DFT results

## Al4N3P in P3m1, 6 GPa
DFT-PBEsol results
remark: without LO-TO splitting
highest Γ-point phonon frequency: 772 cm⁻¹

## MgZn4Te4S in I-4
DFT (LDA) results
mean atomic volume: 26.3 Å³/atom

## Y3Al2InN6 in C2/m
DFT-HSE06 results
enthalpy of formation: -1.05 eV per atom

## CoMo3 in C2/m
PBEsol+DMFT results
largest long-lived d-shell local moment in the paramagnetic state: 0.865 μ_B
max. instantaneous d moment: 1.762 μ_B
quasiparticle mass enhancement: 1.953

## ordered Si0.5Ge0.25Sn0.25 in Cm, -1.5% uniaxial deformation along [010]
HSE12s results
calculated min. direct gap: 0.692 eV

## Pt2Ag3 in R-3m
DFT (LDA) results
remark: doubtful: it includes the strain energy of another functional's geometry
enthalpy of formation: -0.02 eV per atom

## La2PbSnO6 in R-3
DFT-PBEsol results
hole effective mass mh* harmonically averaged over directions: 1.726 mₑ
polycrystalline shear modulus in the Voigt-Reuss-Hill approximation: 41.17 GPa
E_Hill: 107.7 GPa
elastic modulus C11: 199.9 GPa
elastic modulus C12: 104.9 GPa

## Ta3Sn in Pm-3n, -1.5% uniaxial deformation along [111]
DFT-r2SCAN results
mean atomic volume: 18.6 Å³/atom
observed: unstrained Ta3Sn (Pm-3n): volume 18.36 Å³/atom (diffraction)

## Mg2Ge2PBiAs2 in C2
LMBJ results
hole effective mass mh* harmonically averaged over directions: 0.220 mₑ

## Th4N4BrCl3 in I4mm
DFT-r2SCAN results
remark: without LO-TO splitting
highest Γ-point phonon frequency: 668 cm⁻¹

## Mg2Hg2SSe3 in P3m1
PET-OMAD-S (machine-learned potential) results
softest optical mode frequency at q = 0 (negative if unstable): 18.63 cm⁻¹

## BeAg2I4 in I-42m
vdW-DF3-opt2 results
hole effective mass mh* harmonically averaged over directions: 0.529 mₑ